First-principles data

1. orthorhombic MgHgZnS$_{3}$ in Imm2: PET-OMAD-S (machine-learned potential) atomic volume 22 Å3/atom
2. tetragonal KNa$_{4}$CuO$_{2}$Se in P4/mmm, uniaxially strained by -3% along [001]: DFT-LDA atomic volume 19 Å3/atom
3. CrB-type WB, uniaxially strained by -0.5% along [001]: TM atomic volume 10 Å3/atom; vs experiment: unstrained WB (I41/amd): volume 10.27 Å³/atom (diffraction)
4. zircon-type ScVO$_{4}$ in I4$_{1}$/amd: r²SCAN atomic volume 12 Å3/atom; vs experiment: volume 11.72 Å³/atom (diffraction)